Formula; Symmetry; System; Functional; Remark; Result; experiment
Al₃AgZr₃Si₂; P-62m; -; r²SCAN; -; DOS near E_F (about ±0.2 eV) 0.592 states/eV per atom; -
HfK₂Cl₂I₄; C2/m; uniaxial [001] strain of -2.4%; SevenNet-0 (machine-learned potential); -; "energy difference ΔE with respect to the unstrained lattice 1.017 meV/atom; uniaxial normal stress (compression negative) -0.356 GPa"; -
Hf₂SSe₂Te; P3m1; constrained to the Ge₂SSe₂Te lattice; SCAN+rVV10; -; DOS near E_F (about ±0.2 eV) 0.240 states/eV per atom; -
MnHgSSe; Cm; -; GGA-PBEsol; not the ground state; ΔH_f -0.25 eV/atom; -
Ga₂CuAsS₂; I-4m2; -; GGA-PBEsol; -; "polycrystalline shear modulus in the Voigt-Reuss-Hill approximation 37.97 GPa; VRH-averaged elastic modulus E 98.23 GPa; stiffness matrix element C11 142.1 GPa; stiffness matrix element C12 34.17 GPa; stiffness matrix element C13 62.49 GPa; stiffness matrix element C33 111.1 GPa"; -
LaC₃O₆H₃; R3m; constrained to the LuC₃O₆H₃ lattice; r²SCAN; -; "lowest q = 0 optical phonon frequency ν_opt (minus sign if imaginary) -76.64 cm-1; average electronic part of the relative permittivity 3.113; orientationally averaged refractive index in the long-wavelength limit 1.764; signed birefringence (n_ε − n_ω) -0.006"; -
LuLiC₂O₆; R-3; uniaxial [0001] strain of +2.4%; r²SCAN+D4; -; "lowest q = 0 optical phonon frequency ν_opt (minus sign if imaginary) 93.48 cm-1; average electronic part of the relative permittivity 2.865; orientationally averaged refractive index in the long-wavelength limit 1.693; signed birefringence (n_ε − n_ω) -0.209"; -
Ag₅Rh; P4/mmm; -; r²SCAN+SOC; -; "DOS near E_F (about ±0.2 eV) 0.544 states/eV per atom; maximum atom-resolved spin moment 0.814 Bohr magnetons; largest single-atom μ_orb (magnitude) 0.112 Bohr magnetons"; -
gold; Fm-3m; -; DFT-LDA; -; V/N 16.6 A^3/atom; volume 16.96 Å³/atom (diffraction)
CuYSrS₃; Cmcm; -; HSEsol; -; calculated minimum direct energy gap 2.416 eV; -
trisilver arsenate; P-43n; biaxial ε_∥ = +2%, (001) plane; GGA-PBEsol; -; V/N 14.3 A^3/atom; unstrained Ag3AsO4 (P-43n): volume 14.31 Å³/atom (diffraction)
V₃ZrTi₄Ge₄; I-42m; -; r²SCAN; -; calculated band gap 0.00 eV; -